{"formula": "Cu₃MoTi₃", "sg": "R3m", "xc": "GGA-PBEsol", "atomic volume [Å³ per atom]": 14}
{"formula": "MnP", "sg": "Pnma", "measured": "volume = 12.34 Å³/atom (diffraction)", "xc": "r²SCAN", "remark": "doubtful", "atomic volume [Å³ per atom]": 12}
{"formula": "La6GeBi2", "sg": "Amm2", "xc": "HSE", "remark": "doubtful: it includes the strain energy of another functional's geometry", "E_f [eV/atom]": -0.8}
{"formula": "LaCu2BiO2Se2", "sg": "Cmm2", "xc": "M05", "computed bandgap [eV]": 2.7}
{"formula": "AgCrNb₂", "sg": "P4/mmm", "xc": "GGA-PBEsol", "atomic volume [Å³ per atom]": 16}
{"formula": "ScMnSe3", "sg": "Pnma", "xc": "MS1", "density of states within about 0.4 eV of the Fermi energy [states/eV per atom]": 0.227, "spin polarization around the Fermi energy [%]": 93.74, "largest single-site spin moment (m_max) [μB]": 3.911}
{"formula": "Si₂C₃", "sg": "Imma", "case": "+2.4% (010) biaxial strain", "xc": "r²SCAN+D3(BJ)", "remark": "doubtful: the k-mesh, or the interpolation on it, may be too coarse", "density of states within about 0.2 eV of the Fermi energy [states/eV per atom]": 0.214}
{"formula": "In₂Rh₄HfSi", "sg": "P4/mmm", "case": "+2% (001) biaxial strain", "xc": "HSEsol", "computed bandgap [eV]": 0.0}
{"formula": "LaIrSbO6", "sg": "P312", "xc": "LDA (VWN)", "density of states within about 0.2 eV of the Fermi energy [states/eV per atom]": 0.629, "spin polarization around the Fermi energy [%]": -60.84, "largest single-site spin moment (m_max) [μB]": 0.493}
{"formula": "ordered Ge₀.₁₂₅Si₀.₈₇₅", "sg": "R-3m", "xc": "r²SCAN", "atomic volume [Å³ per atom]": 22}
{"formula": "PdNi₄Co₃", "sg": "P2/m", "xc": "PET-OMat-S (machine-learned potential)", "G_H [GPa]": 88.26, "Young's modulus (Voigt–Reuss–Hill average) [GPa]": 228.1, "VRH Poisson's ratio": 0.292, "polycrystalline longitudinal sound velocity [km s⁻¹]": 5.653, "polycrystalline transverse sound velocity [km s⁻¹]": 3.063, "Debye temperature (elastic) [K]": 451.8}
{"formula": "Cu2HgSnS4", "sg": "I-42m", "xc": "r²SCAN", "optical reflectivity at a wavelength of 589 nm [%]": 26.65, "refractive index at a wavelength of 589 nm": 2.764, "k (589 nm)": 0.952, "refractive index at a wavelength of 193 nm": 2.191, "k (193 nm)": 1.569}
{"formula": "AuIr₂Zr", "sg": "P4/mmm", "case": "under uniaxial strain of +2% in the [001] direction", "xc": "vdW-DF", "density of states within about 0.2 eV of the Fermi energy [states/eV per atom]": 0.786, "average Fermi velocity [10⁵ m/s]": 3.325}
{"formula": "Ba4Al6O12Te", "sg": "I-43m", "xc": "HSE", "E_f [eV/atom]": -3.1}
{"formula": "PbFeCaSrO₆", "sg": "F-43m", "xc": "r²SCAN", "E_f [eV/atom]": -2.0}
{"formula": "GaZnF₅", "sg": "Immm", "xc": "PBEsol+D3(BJ)", "computed bandgap [eV]": 4.1}
{"formula": "Ti₂ZrBa₃O₉", "sg": "Pmm2", "case": "P = 3 GPa", "xc": "rigid-ion Morse (force field)", "remark": "doubtful", "atomic volume [Å³ per atom]": 13}
{"formula": "SnGe₃S₂TeSe", "sg": "Cm", "xc": "GGA-PBEsol", "unit-cell edge length a [Å]": 26.87, "b-axis lattice constant [Å]": 3.969, "c-axis lattice parameter [Å]": 6.843, "ρ_calc [g/cm3]": 5.551, "mean nearest-neighbour (NN) spacing [Å]": 2.668, "conventional unit-cell parameter β [degrees]": 95.16}
{"formula": "NbRh2", "sg": "I4/mmm", "xc": "r²SCAN", "elastic stiffness c13 [GPa]": 185.3, "elastic stiffness c33 [GPa]": 375.1, "elastic stiffness c44 [GPa]": 121.0, "VRH Poisson's ratio": 0.348, "polycrystalline longitudinal sound velocity [km s⁻¹]": 5.581, "polycrystalline transverse sound velocity [km s⁻¹]": 2.691}
{"formula": "WSi₃C₄", "sg": "R3m", "xc": "HSE", "remark": "doubtful: it includes the strain energy of another functional's geometry", "E_f [eV/atom]": 0.0}
{"formula": "CuV₂Ge", "sg": "Ama2", "xc": "RPA@r²SCAN", "E_f [eV/atom]": 0.0}
{"formula": "Ag₃LaSb₂", "sg": "P-3m1", "case": "applied [1-100]–[11-20] shear of +2.25%", "xc": "HSE", "remark": "doubtful: the gap is so narrow that the bands may be crossed or inverted", "computed bandgap [eV]": 0.1}
{"formula": "Ru₆MoCr", "sg": "P-6m2", "case": "under uniaxial strain of +2% in the [11-20] direction", "xc": "r²SCAN", "computed bandgap [eV]": 0.0}
{"formula": "PdSe₂Br₆", "sg": "P-1", "xc": "HSEsol", "computed minimum direct energy gap [eV]": 2.377, "direction-averaged hole mass m_h (harmonic mean) [m_e]": 1.363}